Simulation summary

At the r2SCAN+U level, BaNi2(AsO4)2 (R-3) shows a volume per atom of 12.9 Å³/atom. As measured, it has a volume of 12.82 Å³/atom (diffraction).
According to r2SCAN+rVV10, CdCo<sub>2</sub>F<sub>6</sub> (#71) has a volume per atom of 11.0 Å³/atom.
At the r2SCAN level, Hf<sub>3</sub>Ir<sub>2</sub>PdAl<sub>3</sub> (#189) shows a volume per atom of 17.0 Å³/atom.
At the r2SCAN level, TiCrSi (#189) shows a volume per atom of 13.8 Å³/atom.
According to r2SCAN+rVV10, Cs4BiSbCl12 (R-3m) has a volume per atom of 31.1 Å³/atom.
At the r2SCAN level, KCuO (I4/mmm) shows a volume per atom of 19.5 Å³/atom. In experiments on KCuO (I4/mmm), the volume is 19.82 Å³/atom (diffraction).
According to r2SCAN, Si<sub>3</sub>H<sub>3</sub>OBr<sub>7</sub>·2H<sub>2</sub>O (#1) has a volume per atom of 23.2 Å³/atom.
At the r2SCAN level, RbOH (#36) shows a volume per atom of 15.7 Å³/atom.
According to r2SCAN, wurtzite-stannite CZGeS has a volume per atom of 18.5 Å³/atom.
According to r2SCAN+U, AlV<sub>2</sub>O<sub>4</sub> (#141) has a volume per atom of 10.1 Å³/atom. When AlV2O4 (Fd-3m) is measured, the volume is 9.82 Å³/atom (diffraction).
At the r2SCAN level, Rb2NaAgF6 (Fm-3m) shows a volume per atom of 16.0 Å³/atom.
At the r2SCAN level, Hf<sub>4</sub>Os<sub>2</sub>Ir<sub>5</sub>Ge<sub>6</sub> (#139) shows a volume per atom of 15.9 Å³/atom.
At the r2SCAN+rVV10 level, GaCrReO<sub>6</sub> (#102) shows a volume per atom of 10.2 Å³/atom.
According to r2SCAN, BaFeCu2As2 (Cmcm) has a volume per atom of 19.8 Å³/atom.
At the r2SCAN level, LuMn<sub>6</sub>GaGe<sub>5</sub> (#187) shows a volume per atom of 14.5 Å³/atom.
At the r2SCAN+rVV10 level, Co4Ta5Te6 (P-3m1) shows a volume per atom of 22.9 Å³/atom.
According to HSE06, Cs<sub>2</sub>N<sub>5</sub>(N<sub>3</sub>) (#44) has a volume per atom of 20.4 Å³/atom.
At the r2SCAN level, LiCr<sub>2</sub>F<sub>6</sub> (#5) shows a volume per atom of 11.0 Å³/atom.
At the r2SCAN level, RbLiSi2O5 (Pca21) shows a volume per atom of 13.6 Å³/atom.
According to r2SCAN, RbYbO2 (R-3m) has a volume per atom of 16.4 Å³/atom. Experimentally, RbYbO2 (R-3m) has a volume of 16.15 Å³/atom (diffraction).
According to r2SCAN, YRu<sub>2</sub>B<sub>2</sub>C (#139) (non-spin-polarized) has a volume per atom of 12.3 Å³/atom.
At the r2SCAN level, KBC3N3 (P-31m) shows a volume per atom of 19.7 Å³/atom.
According to PBE, NdHfN<sub>2</sub> (#166) has a volume per atom of 14.0 Å³/atom.
According to r2SCAN, LaPtSn (#186) has a volume per atom of 25.1 Å³/atom. In experiments on LaPtSn (Pnma), the volume is 23.63 Å³/atom (diffraction).